Calculated properties

Li2HfS3 (space group C2/m)
functional: hybrid DFT (HSE06)
calculated VBM–CBM gap: 2.6 eV

Zn₃LuN₃ (space group P6₃/mmc)
functional: an optimally tuned hybrid with spin-orbit coupling
calculated VBM–CBM gap: 1.5 eV

Ta₇BiO₁₉ (space group P6̄c2)
functional: hybrid DFT (HSE06)
calculated VBM–CBM gap: 4.5 eV

CdCu₂SiTeSe₃ (space group Cm)
functional: hybrid DFT (HSE06)
calculated VBM–CBM gap: 1.4 eV

Al₂Te₄O₁₁ (space group Pc)
functional: hybrid DFT (HSE06)
calculated VBM–CBM gap: 4.1 eV

Y4ZnSi3 (space group Pmm2)
functional: DFT (r2SCAN)
calculated VBM–CBM gap: 0.0 eV

CdK₂GeS₄ (space group C2)
functional: TASK
calculated VBM–CBM gap: 3.9 eV

Sr-hardystonite (ZnSr₂Si₂O₇)
functional: DD-r²SCANH with spin-orbit coupling
calculated VBM–CBM gap: 7.8 eV

Ge₂ON₂ (space group Cmc2₁)
functional: hybrid DFT (HSE06)
calculated VBM–CBM gap: 4.4 eV

BiCs₃O₃ (space group P2₁3)
functional: r²SCAN+rVV10
calculated VBM–CBM gap: 3.6 eV

Mg3N2 (space group Ia-3)
functional: hybrid DFT (HSE06)
calculated VBM–CBM gap: 2.8 eV
experiment: band gap 2.8 eV

Os₇Sc₄Ge₆ (space group Im3̄m)
functional: DFT-PBEsol
calculated VBM–CBM gap: 0.0 eV